Computed values

wurtzite AlAs was studied in HSE06 hybrid DFT, where its volume equals 22.9 Å³/atom. In experiments on AlAs (F-43m), the volume is 22.67 Å³/atom (diffraction).
Sc₂Ir₃Ga (P3̄m1, trigonal) was studied in r2SCAN meta-GGA, where its volume equals 15.5 Å³/atom.
Ta₃Mo₄ (R3̄m, rhombohedral) was studied in DFT (PBEsol), where its volume equals 16.2 Å³/atom.
Within PET-OMat-S (machine-learned potential), TaMoN (P4/nmm, tetragonal) is found to have a volume of 12.5 Å³/atom. Measurements on TaMoN (P4/nmm) find a volume of 12.34 Å³/atom (diffraction).
CoPdNi₄ (C2/m, monoclinic) was studied in DFT (PBEsol), where its volume equals 11.2 Å³/atom.
Ba₂CaReO₆ (I4/m, tetragonal) was studied in DFT (PBEsol), where its volume equals 14.4 Å³/atom. In experiments on Ba2CaReO6 (I4/m), the volume is 14.56 Å³/atom (diffraction).
Within r2SCAN meta-GGA, In₅As₂P₂Sb (P1, triclinic) is found to have a volume of 28.5 Å³/atom.
Within r2SCAN meta-GGA, Ta₂MoCrN₄ (P6̄m2, hexagonal) is found to have a volume of 9.9 Å³/atom.
Ba2NbO4 (I4/mmm) was studied in DFT (PBEsol), where its volume equals 15.8 Å³/atom.
Within DFT (PBEsol), Gd₃ScCu₁₆Ga₄ (P4̄3m, cubic) is found to have a volume of 14.2 Å³/atom.
Cs2RbK2LiBi2 (R3m) was studied in MACE-MPA-0 (machine-learned potential), where its volume equals 43.8 Å³/atom.
Zr₄AuGaN₂ (P6̄m2, hexagonal) was studied in DFT (PBEsol), where its volume equals 15.9 Å³/atom.